First-principles data

Formula & Space group & Case & Method & Remark & top zone-centre optical mode [cm⁻¹] & measured \\
\hline
PbSbAsO6 & P312 & - & DFT (PBE) & without LO-TO splitting & 654 & - \\
orthorhombic CrHfN2 & Pmm2 & - & PET-OMat-S (machine-learned potential) & without LO-TO splitting & 615 & - \\
CdPbSSe & R3m & on the lattice of MgPbSSe & AM05 & without LO-TO splitting & 215 & - \\
HfZrCl4F4 & P2 & - & PBE+D3(BJ) & without LO-TO splitting & 662 & - \\
tetragonal ordered Cd0.5Hg0.5I2 & P-4m2 & - & PET-OMat-S+D3(BJ) (machine-learned potential) & without LO-TO splitting & 160 & - \\
hexagonal ordered W0.5Mo0.5S2 & P-6m2 & 1.5 GPa & GFN1-xTB (tight binding) & without LO-TO splitting & 450 & - \\
SnS2 & - & sheet, +4% uniaxial strain along a shortest lattice vector & DFT (PBEsol) & without LO-TO splitting & 348 & - \\
zinc-blende InSb & F-43m & at 8 GPa & PBE+D3(BJ)+SOC & without LO-TO splitting & 208 & InSb (zinc blende, F-43m) at ambient pressure: highest zone-centre phonon = 180 cm⁻¹ (Raman spectroscopy) \\
Ta2MoSe8 & Cmmm & - & PET-OMAD-S (machine-learned potential) & without LO-TO splitting & 323 & - \\
orthorhombic Ti2PbBaO6 & Pmm2 & - & DFT (PBE) & without LO-TO splitting & 713 & - \\
molybdenum(IV) selenide & - & atomically thin sheet, biaxial in-plane strain ε = +1% & MACE-MPA-0+D3(BJ) (machine-learned potential) & without LO-TO splitting & 336 & - \\
orthorhombic GaInPSb & P222_1 & - & MACE-MPA-0 (machine-learned potential) & without LO-TO splitting & 301 & - \\
trigonal VHfC & P3m1 & - & MACE-MPA-0 (machine-learned potential) & without LO-TO splitting & 472 & - \\
HgZnSeTe & P3m1 & - & DFT (PBE) & without LO-TO splitting & 182 & - \\
tetragonal ordered Hf0.5Ti0.5S2 & P-4m2 & - & MACE-MPA-0 (machine-learned potential) & without LO-TO splitting & 329 & - \\
orthorhombic Ga3PSb2 & Imm2 & - & DFT-LDA & without LO-TO splitting & 357 & - \\
delafossite copper indium oxide & - & -3% strain along [0001], no Poisson relaxation & r2SCAN meta-GGA & without LO-TO splitting & 724 & unstrained CuInO2 (3-layer polytype, R-3m): highest zone-centre phonon = 678 cm⁻¹ (powder, Raman) \\
tetragonal niobium monoarsenide & I4_1md & - & AM05 & without LO-TO splitting & 270 & highest zone-centre phonon = 268 cm⁻¹ (at room temperature, by Raman spectroscopy, on a single crystal) \\
orthorhombic Mo3HfO8 & Immm & - & SevenNet-l3i5 (machine-learned potential) & without LO-TO splitting & 756 & - \\
cubic potassium hexabromostannate(IV) & Fm-3m & -1.5% equibiaxial strain in (110) & PET-MAD-S 1.6 (machine-learned potential) & without LO-TO splitting & 221 & - \\
LaAgAl3 & I4mm & - & SevenNet-0 (machine-learned potential) & without LO-TO splitting & 313 & - \\
hexagonal vanadium(III) nitride & P6_3/mmc & +0.5% equibiaxial strain in (0001) & DFT (PBEsol) & without LO-TO splitting & 717 & - \\
trigonal Nb4Mo2C3N3 & P3m1 & - & MACE-MPA-0 (machine-learned potential) & without LO-TO splitting & 544 & - \\
hexagonal Cu2La & P6/mmm & - & DFT (PBE) & without LO-TO splitting & 191 & - \\
AlB2-type TiB2 & P6/mmm & - & DFT (PBEsol) & without LO-TO splitting & 901 & - \\
Mg2Cu3O5 & Imm2 & - & MACE-MPA-0 (machine-learned potential) & without LO-TO splitting & 534 & - \\
trigonal Pb3SnC2Ge2 & P3m1 & - & PET-OMAD-S (machine-learned potential) & without LO-TO splitting & 551 & - \\
tetragonal Al2CoIr & P4/mmm & - & DFT (PBE) & without LO-TO splitting & 433 & - \\
cubic zirconium(IV) carbide & - & - & PW91 & without LO-TO splitting & 414 & zone-centre TO phonon = 13 THz (zone-centre optical mode, TO and LO not distinguished) \\
In4SeS3 & P3m1 & - & PET-MAD-S 1.6+D3(BJ) (machine-learned potential) & without LO-TO splitting & 296 & - \\
tetragonal ordered InAs0.5Sb0.5 & P-4m2 & - & PBE+D3 & without LO-TO splitting & 193 & - \\
wurtzite GaN & P63mc & - & MACE-MPA-0+D3(BJ) (machine-learned potential) & without LO-TO splitting & 671 & highest zone-centre phonon = 692 cm⁻¹ (300 K, inelastic x-ray scattering) \\